Calculated properties

PBEsol0 predicts that chalcopyrite ZnSnP$_{2}$ has a calculated band-gap energy of 2.23 eV. Experiment gives it a band gap of 1.6 eV (chalcopyrite).
DFT-PBEsol predicts that ScAu4Sn (F-43m) has an atomic volume of 19.4 Å³/atom.
AM05 gives Cd$_{4}$ZnSe$_{2}$Te$_{3}$ (No. 44) an effective mass of electrons of 0.06 m₀.
DFT-PBEsol predicts that CrNb$_{2}$CN$_{2}$ (No. 71) (under biaxial strain of +3% in the (010) plane, other dimensions fixed) has a net magnetic moment μ of 0.00 μB/atom.
DSH predicts that B$_{2}$PAs (No. 115) has a calculated lowest direct bandgap of 2.021 eV.
DFT-r2SCAN gives Ti$_{6}$BSi$_{2}$ (No. 189) an atomic volume of 14.6 Å³/atom. Experimentally, Ti6BSi2 (P-62m) has a volume of 14.86 Å³/atom (diffraction).
r2SCAN+D3(BJ) gives SiS$_{2}$F$_{5}$ (No. 12) an average bond length from S to its 4 closest atoms of 2.415 Å.
DFT-HSE06 gives LaCo2Ge2 (I4/mmm) an atomic volume of 16.8 Å³/atom.
DFT-HSE06 gives Hg$_{3}$Zn$_{2}$Te$_{5}$ (No. 119) (uniaxially strained by +2.4% along [001]) a calculated band-gap energy of 0.59 eV.
DFT-r2SCAN predicts that MgBe$_{4}$S$_{2}$Se$_{3}$ (No. 44) (in the unit cell of CdBe$_{4}$S$_{2}$Se$_{3}$) has a mean nearest-neighbour distance of 2.238 Å and a mean bond length between the Mg site and its 4 nearest neighbours of 2.528 Å.
PBEsol on HSE06 bands + SOC predicts that CaAl2C2 (P-3m1) (-1.2% biaxial strain in the (0001) plane) has a 300 K electron mobility averaged over x, y and z of 190.3 cm²/(V s), an electron mobility at room temperature averaged over directions in the strained plane of 252.8 cm²/(V s), an electron mobility perpendicular to the strained plane at room temperature of 65.36 cm²/(V s), an orientation-averaged mobility of holes at room temperature of 81.14 cm²/(V s), an average hole drift mobility in the plane of strain at room temperature of 96.40 cm²/(V s) and a μ$_{h}$,⊥ (⊥ to strained plane, T = 300 K) of 50.60 cm²/(V s).
DFT-HSE06 gives SrPAs (No. 63) (remark: doubtful) a N(E) within ~0.2 eV of E$_{F}$ of 0.261 states/eV per atom.